1. wurtzite GaAs: HSE06 calculated band gap 1.14 eV [measured: GaAs (zincblende, F-43m): band gap = 1.43 eV]
2. orthorhombic SiSe2, ε_biax = -1.5% in the (100) plane: PBEsol+D3(BJ) calculated band gap 1.61 eV [measured: unstrained SiSe2 (phase not stated): band gap = 2.4 eV]
3. GaPO4 [#20]: B3LYP calculated band gap 6.75 eV [measured: GaPO4 (P3121): band gap = 7.1 eV]
4. hexagonal BN, ε_biax = -1.2% in the (0001) plane: PBE0@PBE calculated band gap 5.63 eV [measured: unstrained BN (hexagonal, P63/mmc): band gap = 6.0 eV]
5. ZrTaTi2Si4 [#47], at p = 2 GPa: r²SCAN calculated band gap 0.00 eV
6. Zn2SSe [R3m], -1.2% uniaxial strain along [0001]: PBE0@PBE calculated band gap 3.38 eV
7. HfRu2VO8 [#115]: r²SCAN calculated band gap 0.00 eV
8. Ge2SiN4 [#122], ε_biax = -0.75% in the (100) plane: r²SCAN calculated band gap 3.18 eV